CePt2Si2 (P4/nmm): calculated and measured properties

Lattice constant a: calculated: DFT (PBEsol) 4.204 Å; DFT (PBE) 4.257 Å | measured: 4.25 Å (powder)
Band gap: calculated: optB88-vdW 0.00 eV; SCAN 0.00 eV; DFT (PBEsol) 0.00 eV; DFT (PBE) 0.00 eV; HSE06 hybrid DFT 0.00 eV; r2SCAN meta-GGA 0.00 eV | measured: 0 eV (CaBe2Ge2 type, a metal, no gap)
Lattice constant c: calculated: DFT (PBE) 9.83 Å; DFT (PBEsol) 9.755 Å | measured: 9.8 Å (powder)